Computed values

When In2AlN3 (space group P-3m1) (at 8 GPa) is calculated with GW (G₀W₀@PBE), the theoretical minimum vertical band gap is 1.916 eV.
When ordered PTe0.5Se0.5 (space group R-3m) is calculated with PBEsol (remark: doubtful), the average vF is 13.03 10⁵ m/s.
We ran GW (G₀W₀@PBE) on rock-salt NaBr and found that its theoretical minimum vertical band gap is 6.583 eV. When it is measured, the band gap is 7.5 eV (rock-salt, approximate).
We ran PBE on PbCdS2 (space group P3m1) and found that its harmonic mean of the directional hole effective masses is 0.797 m0.
We ran PBEsol on PbGeC2 (space group P-4m2) ([110] axis strained uniaxially by +2%) and found that its atomic volume is 14.9 Å3/atom.
When Ti4Cr2AlSn (space group R-3m) (at the lattice parameters of Ti4Mo2AlSn) is calculated with PBE, the mean distance to the closest neighbouring atom is 2.717 Å and the average nearest-neighbor distance at the 14-coordinate Cr site is 2.968 Å.
We ran PBEsol on LuFeBC (space group P4mm) and found that its atomic volume is 11.2 Å3/atom.
We ran TPSS on CoPtGeSi (space group Pmn21) (remark: doubtful: it includes the strain energy of another functional's geometry) and found that its formation energy from the elements is -0.47 eV/atom.
When AlBNP (space group P3m1) is calculated with PET-MAD-S 1.6+D3(BJ) (machine-learned potential), the elastic stiffness coefficient c44 is 85.88 GPa, the polycrystalline Poisson's ratio ν (Hill average) is 0.206, the isotropic aggregate VP is 10.36 km s⁻¹, the vt (polycrystal) is 6.301 km s⁻¹ and the elastic-constant Debye temperature TD is 922.2 K.
When ordered Sn0.125Si0.875C (space group P3m1) is calculated with GFN1-xTB (tight binding), the theoretical minimum vertical band gap is 2.450 eV.
When BaTiS3 (space group R3m) is calculated with MACE-MPA-0 (machine-learned potential), the formation energy from the elements is -1.63 eV/atom.
We ran spline MEAM (force field) on lonsdaleite Si ((0001) biaxial strain, ε = +2.4%) (remark: without LO-TO splitting) and found that its highest-frequency Γ mode without LO–TO splitting is 491 cm^-1. Experimentally, unstrained Si (4-layer polytype, P63/mmc) has a highest zone-centre phonon of 516 cm⁻¹ (powder, Raman at room temperature).